DFT results

With r2SCAN+D3(BJ)-ATM, we obtain for V5RuGe2 [No. 115] a V/N of 13.1 A^3/atom. With r²SCAN, we obtain for LaNiO3 [No. 167] a V/N of 11.1 A^3/atom. In the lab, it shows a volume of 11.25 Å³/atom (diffraction).